Nb<sub>2</sub>O<sub>5</sub> (Pmmn)
functional: SevenNet-0 (machine-learned potential)
average volume per atom: 14.7 Å³ per atom
measured: Nb2O5 (C2/c): volume = 11.91 Å³/atom (diffraction)

VW2MoSi8 (P4/mmm)
functional: LDA
average volume per atom: 12.9 Å³ per atom